First-principles data

Formula, Space group, Case, Theory, Remark, Result, lab value
TaS4, C2/c, "Se substituting for S (site 4 of 4), 1 in 32", rVV10, doubtful: the cell isn't fully relaxed, DOS within ~0.4 eV of E_F 0.123 states/eV per atom, -
intermetallic MgLa2Y, "I-4m2, tetragonal", -, HSE, -, DOS within ~0.4 eV of E_F 1.216 states/eV per atom, -
Cr3MnGa2, P4mm, -, HSE, -, DOS within ~0.4 eV of E_F 0.479 states/eV per atom, -
intermetallic LaIr2Al3, "Cmcm, orthorhombic", "neutral antisite La on the Ir sublattice, 24-atom cell", HSE, -, DOS within ~0.4 eV of E_F 0.331 states/eV per atom, -
NbN (niobium nitride), "P-62m, hexagonal", "neutral native N interstitial, 36-atom cell", GGA-PBEsol, -, DOS within ~0.4 eV of E_F 0.111 states/eV per atom, -
MgSn4Se5 (magnesium tin selenide), "C2/m, monoclinic", "Bi incorporated on the Sn sublattice (site 2 of 2), 1 in 12", optB88-vdW, -, DOS within ~0.4 eV of E_F 0.188 states/eV per atom, -
Cu10Sn3, P63/m, "Pb substituting for Sn, 1 in 6", r2SCAN+SOC, -, DOS within ~0.4 eV of E_F 0.222 states/eV per atom, -
intermetallic RhCoNi4Al6, "Pmm2, orthorhombic", -, HSEsol, -, DOS within ~0.4 eV of E_F 0.233 states/eV per atom; spin polarization near the Fermi level 1.95 %; maximum site-projected spin moment 1.411 Bohr magnetons, -
Ge7Si4C, "Cm, monoclinic", "neutral antisite Ge on the Si sublattice (site 4 of 4), 36-atom cell", r²SCAN, -, DOS within ~0.4 eV of E_F 0.067 states/eV per atom, -
ScTiO (scandium titanium oxide), "P4/nmm, tetragonal", "neutral Sc monovacancy, 24-atom cell", GGA-PBEsol, -, DOS within ~0.4 eV of E_F 0.682 states/eV per atom, -
C15 TiCo2, Fd-3m, "Ag substituting for Co, 1 in 16", r2SCAN+rVV10, -, DOS within ~0.4 eV of E_F 1.318 states/eV per atom, -
Sr2LaRh4Sb3 (strontium lanthanum rhodium antimonide), "C222, orthorhombic", "Ru incorporated on the Rh sublattice (site 1 of 3), 1 in 12", MS1, -, DOS within ~0.4 eV of E_F 0.590 states/eV per atom, -
Mg2Rh6C, Fm-3m, "B substituting for C, 1 in 4", r2SCAN+SOC, -, DOS within ~0.4 eV of E_F 0.732 states/eV per atom, -
Ti2Ir3Rh3, P-6m2, "V substituting for Ti (site 2 of 2), 1 in 6", HSE, -, DOS within ~0.4 eV of E_F 0.562 states/eV per atom, -
Ti6VMoC4, R3m, "neutral Ti vacancy (site 1 of 2), 24-atom cell", r2SCAN-L, -, DOS within ~0.4 eV of E_F 0.656 states/eV per atom, -
Pt2Si3 (platinum silicide), "P63/mmc, hexagonal", -, revTPSS, -, DOS within ~0.4 eV of E_F 0.277 states/eV per atom, -
CeRh2Si2 (cerium rhodium silicide), "I4/mmm, tetragonal", -, r²SCAN, -, DOS within ~0.4 eV of E_F 0.874 states/eV per atom; spin polarization near the Fermi level 38.10 %; maximum site-projected spin moment 0.740 Bohr magnetons, "ordered moment 1.5 μB (for Ce, at one third of the Néel temperature)"
TiCoGe (titanium cobalt germanide), "P31m, trigonal", "Pd incorporated on the Ge sublattice (next to 3 Co and 6 Ti), 1 in 9", r2SCAN+rVV10, -, DOS within ~0.4 eV of E_F 0.528 states/eV per atom; spin polarization near the Fermi level 8.00 %; net spin magnetization integrated over the cell 8.826 Bohr magnetons; maximum site-projected spin moment 1.501 Bohr magnetons, -
Pd5AuCu2, I4/mmm, -, r2SCAN-L, -, DOS within ~0.4 eV of E_F 0.879 states/eV per atom, -
intermetallic Ca4MgSn3, "C2/c, monoclinic", "neutral interstitial N, 32-atom cell", HSE, -, DOS within ~0.4 eV of E_F 0.488 states/eV per atom, -
intermetallic SrMg6Sn2, "P4/mmm, tetragonal", "Sb incorporated on the Sn sublattice, 1 in 8", vdW-DF2, doubtful, DOS within ~0.4 eV of E_F 0.380 states/eV per atom, -
ordered Hf0.25Zr0.75N, "C2/m, monoclinic", "C incorporated on the N sublattice (next to 1 Hf and 5 Zr), 12.5% C", GGA-PBEsol, -, DOS within ~0.4 eV of E_F 0.290 states/eV per atom, -
Ni2YSiP, "I4mm, tetragonal", "neutral antisite Si on the Ni sublattice, 25-atom cell", GGA-PBEsol, -, DOS within ~0.4 eV of E_F 0.355 states/eV per atom, -
Al2PAs, C2/m, "neutral Al vacancy (next to 2 Al, 2 As and 4 P), 32-atom cell", GGA-PBEsol, doubtful, DOS within ~0.4 eV of E_F 0.331 states/eV per atom, -